compound & symmetry & system & theory & remark & result & experimental value \\
\hline
orthorhombic Au7AgPdSn3 & Imm2, #44 & - & DFT (PBEsol) & - & near-Fermi-level density of states (DOS, window half-width ≈ 0.4 eV) 0.285 states/eV per atom & - \\
trigonal TaW2S4Se2 & P3m1, #156 & - & RPA@r²SCAN & doubtful: it includes the strain energy of another functional's geometry & formation energy -0.9 eV atom⁻¹ & - \\
trigonal CoAuAgSn2 & P3m1, #156 & non-spin-polarized & DFT-LDA & - & near-Fermi-level density of states (DOS, window half-width ≈ 0.4 eV) 0.465 states/eV per atom & - \\
tetragonal LiCd3Ta2Pd18 & I4mm, #107 & - & HSE06 hybrid DFT & - & mean atomic volume 16 Å^3/atom & - \\
Cu8Ga & I4/mmm & - & SevenNet-0 (machine-learned potential) & - & mean atomic volume 12 Å^3/atom & - \\
monoclinic Ta2O5 & C2/m, #12 & (010)-plane biaxial strain: -2.25% & DD-RSH-CAM & - & calculated minimum direct band gap 6.363 eV & unstrained Ta2O5 (Amm2): band gap 4.0 eV (powder, diffuse reflectance) \\
monoclinic Sc2InSe4Cl & C2/m, #12 & - & PET-OMat-S (machine-learned potential) & - & modulus of rigidity (Hill average) 19.57 GPa; modulus of elasticity (Hill average) 52.97 GPa; ν_VRH 0.353; aggregate compressional wave velocity VP 4.101 km s⁻¹; transverse wave speed cT in a polycrystalline solid 1.953 km s⁻¹; ΘD (elastic) 231.7 K & - \\
monoclinic Mg2Pb3GeSn2S8 & C2/m, #12 & - & DFT (PBEsol) & - & calculated band gap 0.0 eV & - \\
cubic As4GeS8 & F-43m, #216 & - & rSCAN & - & strong optical absorption onset E_onset at 10 μm⁻¹ 1.860 eV; optical reflectance for 589 nm light 37.75 %; refractive index at a wavelength of 589 nm 4.078; extinction coefficient κ (λ = 589 nm) 0.646; refractive index at a wavelength of 193 nm 1.631; extinction coefficient κ (λ = 193 nm) 2.139 & - \\
trigonal VSn2PtSe8 & P3m1, #156 & - & HSE06 hybrid DFT & - & net magnetic moment μ 0.1 μB/atom & - \\
tetragonal MoGa & I41/amd, #141 & - & r²SCAN-L & - & formation energy 0.1 eV atom⁻¹ & - \\
Cd3PbSe4 & Pm-3m & - & rSCAN & - & calculated band gap 0.0 eV & - \\
MnCo2Ge & Fm-3m & -2% biaxial strain in the (111) plane & HSE06 hybrid DFT & - & near-Fermi-level density of states (DOS, window half-width ≈ 0.2 eV) 0.344 states/eV per atom; spin polarization near EF -2.84 %; largest local magnetic moment (spin contribution) 3.576 μB; elastic strain energy 10.96 meV atom⁻¹; mean in-plane normal stress in the tension-positive convention -7.963 GPa & unstrained MnCo2Ge (L21, Fm-3m): ordered moment 3.6 μB (for Mn) \\
rhombohedral RaMoF6 & R-3m, #166 & - & LAK & - & largest local magnetic moment (spin contribution) 1.736 μB & - \\
triclinic C4H5NO4S & P-1, #2 & (001)-plane biaxial strain: +4.5% & r²SCAN+D3(BJ) & - & calculated minimum direct band gap 4.048 eV & - \\
orthorhombic GaAlSe3 & Cmc21, #36 & +2% uniaxial strain parallel to [001] & BEEF-vdW & doubtful: it relaxed to a cell whose proportions differ from the given one's by over 8% & directional harmonic mean hole mass ⟨1/mh*⟩⁻¹ 0.713 m₀; elastic strain energy 1.682 meV atom⁻¹; uniaxial stress (tension positive) 1.505 GPa & - \\
hexagonal CaNiSi2 & P63/mmc, #194 & - & r2SCAN meta-GGA & - & ρ 3.736 g/cm^3; ⟨dNN⟩ 2.492 Å; lattice parameter a 3.857 Å; unit-cell edge length c 10.69 Å; minimum distance from Ni to any other atom 2.321 Å & - \\
trigonal LaLuGeN2O2 & P3m1, #156 & - & WC & doubtful: it includes the strain energy of another functional's geometry & formation energy -1.7 eV atom⁻¹ & - \\
monoclinic SnO2 & C2/m, #12 & - & DFT (PBEsol) & - & mean atomic volume 13 Å^3/atom & SnO2 (P42/mnm): volume 11.91 Å³/atom (diffraction) \\
trigonal TaNb3C2N2 & P3m1, #156 & - & DFT-LDA & - & near-Fermi-level density of states (DOS, window half-width ≈ 0.2 eV) 0.514 states/eV per atom & - \\
monoclinic Fe2S3N & Pm, #6 & - & r²SCAN+rVV10 & - & near-Fermi-level density of states (DOS, window half-width ≈ 0.4 eV) 0.213 states/eV per atom; spin polarization near EF -13.67 %; largest local magnetic moment (spin contribution) 1.096 μB & - \\
trigonal W3VMn8 & P3m1, #156 & - & r2SCAN meta-GGA & - & calculated band gap 0.0 eV & - \\
orthorhombic Ag2POF5 & Imm2, #44 & constrained to the Ag2AsOF5 lattice & SOGGA & - & calculated minimum direct band gap 1.853 eV & - \\
tetragonal Sr3Sc2O7 & I4/mmm, #139 & (001)-plane biaxial strain: +1.5% & SOGGA & - & mean atomic volume 15 Å^3/atom & - \\
orthorhombic Co3Pt5 & Cmmm, #65 & FM ordering & DFT-LDA & - & near-Fermi-level density of states (DOS, window half-width ≈ 0.4 eV) 1.319 states/eV per atom; spin polarization near EF -44.12 %; largest local magnetic moment (spin contribution) 1.889 μB & - \\
orthorhombic PbCu3Te2Se2 & Fmm2, #42 & - & DFT (PBEsol) & - & mean atomic volume 25 Å^3/atom & - \\
monoclinic Ni4AuIn & C2/m, #12 & - & r2SCAN meta-GGA & - & lattice parameter a 8.590 Å; unit-cell edge length b 3.517 Å; unit-cell edge length c 5.483 Å; ρ 11.55 g/cm^3; ⟨dNN⟩ 2.553 Å; β (conventional cell) 108.5 ° & - \\
tetragonal Ti2ZnRh5 & I4/mmm, #139 & - & r2SCAN meta-GGA & - & formation energy -0.7 eV atom⁻¹ & - \\
trigonal CoMn & P3m1, #156 & (10-10)-plane biaxial strain: +1.2% & PBEsol+DMFT & - & largest paramagnetic-state d-shell local moment at long times 0.616 μB; highest instantaneous on-site magnetic moment of the d electrons 2.140 μB; quasiparticle mass renormalization 1.718 & - \\
trirutile MgTa2O6 & - & (001)-plane biaxial strain: -4.5% & HSE06 hybrid DFT & - & calculated band gap 4.8 eV & unstrained MgTa2O6 (P42/mnm): band gap 4.28 eV (absorption edge in optical transmission) \\
trigonal RbInBiH & P3m1, #156 & - & r²SCAN+rVV10 & - & formation energy -0.3 eV atom⁻¹ & - \\
Tl3WO3F3 & R3 & at 2 GPa & DD-r²SCANH & - & calculated minimum direct band gap 5.540 eV & - \\